Sn2SSe (space group Pmn21) | PBEsol | V/N 25 A^3/atom
SiGe (space group Imm2, orthorhombic) | GFN1-xTB (tight binding) | V/N 23 A^3/atom
TiCo (space group P-6m2, hexagonal) | SevenNet-l3i5 (machine-learned potential) (remark: doubtful: it relaxed to a cell whose proportions differ from the given one's by over 8%) | V/N 14 A^3/atom
Ti<sub>2</sub>Nb<sub>3</sub>CN<sub>4</sub> (space group Immm, orthorhombic) | PET-OMAD-S (machine-learned potential) | V/N 10 A^3/atom
molybdenum monophosphide (space group P-6m2, hexagonal), pressure: 3 GPa | PBEsol | V/N 14 A^3/atom; vs measured: MoP (P-6m2) at ambient pressure: volume 14.35 Å³/atom (diffraction)
Ag<sub>3</sub>AuCu<sub>2</sub>Sn<sub>2</sub> (space group Amm2, orthorhombic), pressure: 10 GPa | LAK | V/N 17 A^3/atom
SnSi<sub>2</sub>O<sub>6</sub> (space group C222, orthorhombic) | PBE | V/N 16 A^3/atom
BaSrRu2O6 (space group Imm2), at 5 GPa | PBEsol | V/N 12 A^3/atom
YCuSe<sub>2</sub> (space group P2<sub>1</sub>/c, monoclinic) | PET-OMat-S+D3(BJ) (machine-learned potential) | V/N 20 A^3/atom
cubic lead hafnium oxide (space group Pm-3m, cubic) | LDA | V/N 14 A^3/atom; vs measured: PbHfO3 (Pbam): volume 14.12 Å³/atom (diffraction)
In<sub>2</sub>PSb (space group R3m, rhombohedral) | r²SCAN | V/N 30 A^3/atom
W<sub>3</sub>Ag (space group P2/m, monoclinic), +0.5% biaxial strain parallel to (001) | MACE-MPA-0 (machine-learned potential) | V/N 16 A^3/atom
MgCu<sub>2</sub>O<sub>4</sub> (space group I4<sub>1</sub>/a, tetragonal) | MACE-MPA-0 (machine-learned potential) | V/N 10 A^3/atom
Ba<sub>2</sub>OI<sub>2</sub> (space group Cmmm, orthorhombic), under uniaxial strain of -2% in the [010] direction | PET-MAD-S 1.6 (machine-learned potential) | V/N 34 A^3/atom
defect chalcopyrite CdAl<sub>2</sub>Te<sub>4</sub>, -3% biaxial strain parallel to (001) | LDA | V/N 30 A^3/atom
zirconium(IV) sulfide (space group Fd-3m, cubic) | SevenNet-0 (machine-learned potential) | V/N 24 A^3/atom
SiGe<sub>7</sub> (space group Pmm2, orthorhombic), +1% biaxial strain parallel to (100) | GFN1-xTB (tight binding) | V/N 24 A^3/atom
Ga<sub>2</sub>NP (space group P-4m2, tetragonal) | optB88-vdW | V/N 16 A^3/atom
Sr<sub>2</sub>ZrPbS<sub>6</sub> (space group P-3m1, trigonal), pressure: 4.5 GPa | PBEsol | V/N 22 A^3/atom
ruthenium metal | PBEsol | V/N 13 A^3/atom; vs measured: volume 13.57 Å³/atom (diffraction)
YSc<sub>4</sub>N<sub>5</sub> (space group I4/m, tetragonal), -2% biaxial strain parallel to (110) | r²SCAN | V/N 12 A^3/atom
HfTi<sub>3</sub>O<sub>8</sub> (space group P-4m2, tetragonal) | SevenNet-0+D3(BJ) (machine-learned potential) | V/N 12 A^3/atom
TaNb<sub>2</sub>AsP<sub>2</sub> (space group Cm, monoclinic) | r²SCAN | V/N 16 A^3/atom
Ba2As2O5 (space group P21/c) | SevenNet-l3i5 (machine-learned potential) | V/N 19 A^3/atom